Formula	Symmetry	experiment	Functional	Volume [Å³/atom]
NbO₂	Pnma, No. 62	NbO2 (I41/a): volume 11.59 Å³/atom (diffraction)	DFT (r2SCAN)	12.6